Simulation summary

compound	symmetry	case	theory	volume [Å³ per atom]	lab value
spinel LiTi2O4	Fd-3m	(001) biaxial strain, ε = -0.75%	GFN1-xTB (tight binding)	8	unstrained LiTi2O4 (Fd-3m): volume = 10.55 Å³/atom (diffraction)